{"formula": "wurtzite CdSe", "sg": "P6_3mc", "case": "+1.5% uniaxial strain parallel to [11-20]", "xc": "PBEsol+D3", "calculated band gap [eV]": 0.45, "experiment": "unstrained CdSe (hexagonal, P63mc): band gap 1.7 eV"}
{"formula": "BaAu2", "sg": "P6/mmm", "xc": "MS-B86bl", "density of states within about 0.2 eV of the Fermi level [states/eV per atom]": 0.352}
{"formula": "InAlN2", "sg": "P3m1", "case": "-0.5% (11-20) biaxial strain", "xc": "PET-MAD-S 1.6 (machine-learned potential)", "volume [Å³ per atom]": 12.8}
{"formula": "Ga2S2Te", "sg": "Cc", "case": "-1.5% uniaxial strain parallel to [100]", "xc": "DFT (PBEsol)", "lowest optical phonon at the zone centre (negative if imaginary) [cm⁻¹]": 50.17}
{"formula": "Sc2Cu2S2TeSe", "sg": "Cm", "xc": "SevenNet-l3i5+D3(BJ) (machine-learned potential)", "volume [Å³ per atom]": 19.9}
{"formula": "2H-ScCuO2", "sg": "P6_3/mmc", "case": "under +3.38% shear between [0001] and [11-20]", "xc": "DFT (PBEsol)", "remark": "without LO-TO splitting", "highest zone-center phonon frequency [cm⁻¹]": 739}
{"formula": "PtNiGe2Si2", "sg": "R-3m", "xc": "hybrid DFT (HSE06)", "lowest optical phonon at the zone centre (negative if imaginary) [cm⁻¹]": 57.43}
{"formula": "Y3CuSi2Al3", "sg": "P-62m", "xc": "DFT (PBEsol)", "formation energy [eV per atom]": -0.69}
{"formula": "Nb2VCN2", "sg": "Amm2", "xc": "hybrid DFT (HSE06)", "calculated band gap [eV]": 0.00}
{"formula": "Li5PTe", "sg": "P4/mmm", "xc": "DFT (PBEsol)", "formation energy [eV per atom]": -0.77}
{"formula": "MgCu2Zn2O5", "sg": "R3m", "xc": "DFT (PBEsol)", "formation energy [eV per atom]": -1.25}
{"formula": "TiAuIn", "sg": "F-43m", "xc": "PBEsol on HSE06 bands+SOC", "electron mobility at 300 K (mean over directions) [cm²/(V s)]": 259.9}
{"formula": "Cd3BeSeTe3", "sg": "R3m", "xc": "optB86b-vdW", "remark": "doubtful: it includes the strain energy of another functional's geometry", "formation energy [eV per atom]": -0.38}
{"formula": "LaZrNi4Ga2", "sg": "P-6m2", "xc": "MACE-MPA-0 (machine-learned potential)", "lowest optical phonon at the zone centre (negative if imaginary) [cm⁻¹]": 76.09}
{"formula": "Ar", "sg": "Pm-3n", "xc": "r2SCAN+D3(BJ)", "remark": "doubtful: two programs disagree under rVV10", "lowest optical phonon at the zone centre (negative if imaginary) [cm⁻¹]": 15.12}
{"formula": "BaPd2Si", "sg": "R-3m", "xc": "DFT (PBEsol)", "resistivity at 300 K [μΩ cm]": 17.5}
{"formula": "VAu", "sg": "P4/nmm", "case": "P = 16 GPa", "xc": "HSE12s", "calculated band gap [eV]": 0.00}
{"formula": "Hf2V3Pt", "sg": "R-3m", "xc": "DFT (PBEsol)", "density of states within about 0.2 eV of the Fermi level [states/eV per atom]": 0.807}
{"formula": "Mg3ZnCl8", "sg": "C2", "xc": "DFT (PBEsol)", "remark": "doubtful", "lattice constant a [Å]": 8.321, "lattice constant b [Å]": 10.08, "lattice constant c [Å]": 8.351}
{"formula": "Mg2PtZn", "sg": "P4/mmm", "xc": "r2SCAN+SOC", "formation energy [eV per atom]": -0.50}
{"formula": "Sn2PbSiO8", "sg": "C2/m", "xc": "DFT (r2SCAN)", "lowest optical phonon at the zone centre (negative if imaginary) [cm⁻¹]": 94.73}
{"formula": "RhAu3", "sg": "Pm-3m", "xc": "LDA+SOC", "density of states within about 0.4 eV of the Fermi level [states/eV per atom]": 1.058}
{"formula": "Al2InGaNSb3", "sg": "Amm2", "xc": "hybrid DFT (HSE06)", "calculated smallest direct gap [eV]": 0.817, "hole mass (harmonic mean over directions) [m_e]": 0.437}
{"formula": "Ti3AuN", "sg": "Pm-3m", "xc": "DFT (r2SCAN)", "net magnetic moment [μB per atom]": 0.21}
{"formula": "delafossite PdCoO2", "sg": "R-3m", "case": "P = 7.5 GPa", "xc": "DFT (PBEsol)", "density of states within about 0.2 eV of the Fermi level [states/eV per atom]": 0.144, "Drude plasma energy (mean over directions) [eV]": 3.726, "Drude plasma energy (in the basal plane) [eV]": 4.558, "resistivity times mean free path, ρλ (mean over directions) [10⁻¹⁶ Ω m²]": 22.17, "resistivity times mean free path, ρλ (in the basal plane) [10⁻¹⁶ Ω m²]": 14.81, "mean Fermi velocity [10⁵ m/s]": 5.476, "experiment": "PdCoO2 (R-3m) at ambient pressure: plasma energy 0.285 eV (single crystal, along c, 295 K, polarized reflectance), plasma energy 4.09 eV (single crystal, in the basal plane, Drude fit to the optical conductivity)"}
{"formula": "TaNi3Al2", "sg": "P4/mmm", "case": "in the TaIr3Al2 lattice", "xc": "DFT (r2SCAN)", "density of states within about 0.2 eV of the Fermi level [states/eV per atom]": 0.807, "Drude plasma energy (mean over directions) [eV]": 5.852, "Drude plasma energy (in the basal plane) [eV]": 6.165, "Drude plasma energy (along c) [eV]": 5.169, "resistivity times mean free path, ρλ (mean over directions) [10⁻¹⁶ Ω m²]": 7.225, "resistivity times mean free path, ρλ (in the basal plane) [10⁻¹⁶ Ω m²]": 6.302}
{"formula": "BiSbSeTe2", "sg": "P2/m", "xc": "r2SCAN+D3(BJ)", "calculated band gap [eV]": 0.34}
{"formula": "RhCu3", "sg": "Pmm2", "xc": "rMS-RPBEl", "remark": "doubtful", "mean Fermi velocity [10⁵ m/s]": 3.646}
{"formula": "AuAgCl6", "sg": "P312", "case": "under +1.12% shear between [0001] and [1-100]", "xc": "MACE-MPA-0 (machine-learned potential)", "remark": "without LO-TO splitting", "highest zone-center phonon frequency [cm⁻¹]": 275}
{"formula": "InGaBAlAs4", "sg": "Pm", "xc": "HSE12s", "calculated band gap [eV]": 0.48}
{"formula": "β-As2Te3", "sg": "R-3m", "case": "+1.6% (0001) biaxial strain", "xc": "rVV10", "remark": "without LO-TO splitting", "highest zone-center phonon frequency [cm⁻¹]": 174, "experiment": "unstrained As2Te3 (R-3m): highest zone-centre phonon 198.3 cm⁻¹ (powder, 295 K, Raman scattering)"}
{"formula": "PtSO4", "sg": "I-4", "xc": "DFT (PBEsol)", "volume [Å³ per atom]": 12.2}